Computed values

Formula & Space group & Functional & Compression modulus [GPa] & experiment \\
\hline
C-type Sc$_2$O$_3$ & - & PET-OMAD, Reuss's bound at 300 K, on a structure that the potential relaxed and DFT didn't & 167 & bulk modulus 188 GPa (isothermal) \\
perovskite NaOsO$_3$ & - & B3LYP & 163 & bulk modulus 152 GPa (orthorhombic perovskite, synchrotron XRD compression to 41 GPa) \\
hcp Tc & - & BLYP & 264 & bulk modulus 281 GPa \\
SrIn$_2$As$_2$ & P6$_3$/mmc & PBE & 43 & - \\
hcp Ho & P6$_3$/mmc & PBE+D3 & 43 & bulk modulus 42 GPa (hcp, equation of state fit) \\
α-Tb & - & PBEsol, Reuss's bound at 300 K, on the crystal relaxed again in that & 40 & bulk modulus 39.9 GPa (298 K, isothermal) \\
PdCrO$_2$ & R-3m & PBE, Reuss's bound, as under hydrostatic pressure & 154 & - \\
AuIn$_2$ & Fm-3m & HSEsol & 75 & - \\
α-PbAlO(BO$_3$) & - & revPBE+D3 & 86 & - \\
KI & Fm-3m & revTPSS & 10 & bulk modulus 11.7 GPa (rocksalt, 293 K) \\
GdVO4 & I41/amd & r²SCAN & 134 & bulk modulus 114.6 GPa (powder, ultrasonic measurements) \\
sinoite (Si$_2$ON$_2$) & - & PBE0 & 145 & - \\
Be4B & P4/nmm & SCAN & 140 & bulk modulus 132 GPa (ceramic, contains BeO and BeB2 impurities and some porosity) \\
gray antimony (Sb) & - & PBE, Reuss's bound, as under hydrostatic pressure & 31 & bulk modulus 42 GPa (298 K) \\
HoVO4 & I41/amd & vdW-DF2 & 128 & bulk modulus 143 GPa (powder, high-pressure X-ray diffraction in argon) \\
wurtzite InN & P6$_3$mc & LDA & 147 & bulk modulus 125.5 GPa (powder, x-ray diffraction in a diamond-anvil cell) \\